DFT results

* open-framework Si (Si24) (Cmcm), -1% equibiaxial strain in (010): HSE06 calculated smallest direct gap 1.092 eV, total energy per atom referenced to zero strain 2.534 meV per atom, average of the two in-plane principal stresses (tension taken as positive) -1.901 GPa; vs measured: unstrained Si (Cmcm): smallest direct gap = 1.39 eV (powder, optical absorption edge)
* Cu2HgSnS4 (I-42m), +0.75% biaxial strain in the (001) plane: HSE06 calculated smallest direct gap 0.766 eV, total energy per atom referenced to zero strain 0.568 meV per atom, average of the two in-plane principal stresses (tension taken as positive) 0.593 GPa; vs measured: unstrained Cu2HgSnS4 (I-42m): optical gap = 0.9 eV (at an unstated temperature)
* tetragonal InGaAlBSb₄ (I4̄): PBE0 calculated smallest direct gap 1.576 eV
* orthorhombic BeZnSe₂ (Pna2₁), under 1.5 GPa pressure: WC calculated smallest direct gap 2.488 eV
* rhombohedral RbRhS₂ (R3m): r2SCAN calculated smallest direct gap 1.488 eV
* rhombohedral BeZnS₂ (R3m), +0.8% equibiaxial strain in (0001): r2SCAN calculated smallest direct gap 3.864 eV
* InGa2N3 (P3m1), +2.4% biaxial strain in the (0001) plane: ωB97X calculated smallest direct gap 6.112 eV
* tetragonal ordered Rb₀.₅Li₀.₅Cl (P4/nmm), uniaxial strain ε = +2.4% along [001]: HSE06 calculated smallest direct gap 6.342 eV
* triclinic Ca₂TlInBr₅Cl (P1): HSE06 calculated smallest direct gap 4.339 eV
* monoclinic Li₂Mg₂InGaO₆ (C2): DD-r2SCANH calculated smallest direct gap 6.482 eV
* monoclinic ordered MgAs₀.₅P₁.₅ (C2): HSE06 calculated smallest direct gap 1.821 eV
* YSc2GaN4 (Pmm2): HSE06 calculated smallest direct gap 3.732 eV